First-principles data

Task: estimate the DFT-PBEsol result for rock-salt LaSe [Fm-3m].
Answer: density of states within about 0.2 eV of the Fermi level 0.586 states/eV per atom and mean Fermi velocity 6.991 10⁵ m/s

Q: What does DFT (LDA) give for NiFe [Pm-3m]?
A: The magnetic moment is 1.66 μB per atom.
Experimentally, NiFe (alloy, Fm-3m) has a saturation moment per atom of 1.64 μB (magnetic induction).

Task: estimate the DFT-PBE result for Sc5AlN6 [C2/m] (+1% uniaxial strain parallel to [100]).
Answer: longest distance from Sc to its first shell of neighbours 2.319 Å and mean transverse strain -0.211 %

Task: estimate the DFT-PBE result for ordered Zr0.5Ti0.5S2 [I-4m2] (remark: doubtful).
Answer: density of states within about 0.2 eV of the Fermi level 0.084 states/eV per atom